We ran TPSSh on BaCaSe4Sr2 [#65] ((010) biaxial strain, ε = +1.5%) and found that its computed electronic band gap is 2.8 eV. We ran AM05 on AtBaHO [#12] and found that its direction-averaged hole mass mh (harmonic mean) is 1.200 m_0. When CuIn [#194] (uniaxially strained by +3% along [1-100], zero transverse strain) is calculated with GGA-PBEsol, the minimum optical phonon frequency ω_min at the Γ point (imaginary modes negative) is 98.77 1/cm. When lithium platinate [#12] (+2.25% strain applied along the [100] axis) is calculated with PET-OMAD-S (machine-learned potential), the strain energy per atom is 2.034 meV/atom and the axial stress under uniaxial loading (tensile positive) is 3.216 GPa. We ran GGA-PBEsol on CGa2Ru2Y [#123] and found that its mean atomic volume is 15 Å^3/atom. We ran HISS on NbRu2Ti [#63] and found that its mean atomic volume is 15 Å^3/atom. We ran PET-MAD-S 1.6+D3(BJ) (machine-learned potential) on F6PbPd [#148] ((0001) biaxial strain, ε = +2%) and found that its mean atomic volume is 15 Å^3/atom. We ran r²SCAN on CoGaPtZn [#216] (remark: not the ground state) and found that its net magnetic moment μ is 0.3 Bohr magnetons per atom. When stibnite (antimony trisulfide) is calculated with r2SCAN+D3(BJ), the enthalpy of formation is -0.4 eV per atom. As measured, Sb2S3 (Pnma) has a formation enthalpy of -141.8 kJ/mol (298 K). When Mn3Nb2Ti [#123] is calculated with GGA-PBEsol, the bulk modulus B is 222 GPa. We ran vdW-DF-C09 on C15 Ir2La and found that its N(E) within ~0.2 eV of EF is 0.549 states/eV per atom. We ran GGA-PBEsol on CMo3NZr [#44] and found that its speed of sound (longitudinal, polycrystalline) is 7.021 km/s, its transverse sound velocity vt of the polycrystalline aggregate is 3.953 km/s and its Debye temperature from elastic constants is 561.2 K. When CdS [R3m] (+2.25% biaxial strain in the (0001) plane) is calculated with r²SCAN (remark: without LO-TO splitting), the ω_max(Γ) is 287 1/cm. Experimentally, CdS (F-43m) has a highest zone-centre phonon of 246 cm⁻¹ (film, 4.1 nm, 100 K, in situ resonant Raman). We ran LDA on AgCu3 [#47] (remark: doubtful) and found that its average Fermi velocity is 9.574 10⁵ m/s. When MnTe [F-43m] is calculated with GGA-PBEsol (remark: without LO-TO splitting), the ω_max(Γ) is 187 1/cm. As measured, MnTe (F-43m) has a highest zone-centre phonon of 190 cm⁻¹ (film, 17 K, Raman scattering). When AlB2P2Sb [#156] is calculated with HISS, the single-crystal elastic constant C13 is 48.22 GPa, the single-crystal elastic constant C33 is 291.1 GPa, the single-crystal elastic constant C44 is 78.00 GPa, the Voigt-Reuss-Hill Poisson ratio ν_VRH is 0.200, the Vickers hardness (empirical model) is 13.43 GPa and the speed of sound (longitudinal, polycrystalline) is 7.790 km/s. We ran GGA-PBEsol on orthorhombic perovskite potassium niobate ((010) biaxial strain, ε = -0.8%) (remark: without LO-TO splitting) and found that its ω_max(Γ) is 576 1/cm. When unstrained KNbO3 (orthorhombic perovskite, Amm2) is measured, the highest zone-centre phonon is 602 cm⁻¹ (ceramic, 300 K, Raman scattering). We ran PET-OMAD-S (machine-learned potential) on PtRhW [#44] (remark: without LO-TO splitting) and found that its ω_max(Γ) is 217 1/cm. We ran PBE0 on beryllium telluride [#164] and found that its computed electronic band gap is 3.3 eV. In experiments on BeTe (zincblende, F-43m), the band gap is 2.7 eV. When V2MoCr [Fm-3m] (+0.75% uniaxial strain along [110]) is calculated with HISS (remark: without LO-TO splitting), the ω_max(Γ) is 344 1/cm. We ran r²SCAN on Cu2B2S3Se [C2] (+2% biaxial strain in the (001) plane, other dimensions held) (remark: without LO-TO splitting) and found that its ω_max(Γ) is 610 1/cm. We ran MACE-MPA-0 (machine-learned potential) on IrRh5Si4 [#12] and found that its transverse sound velocity vt of the polycrystalline aggregate is 3.072 km/s and its Debye temperature from elastic constants is 422.9 K. We ran HSE on CrN3TiW [#156] and found that its enthalpy of formation is -0.6 eV per atom. We ran HSE on AgIn2Sr [#160] and found that its enthalpy of formation is -0.3 eV per atom.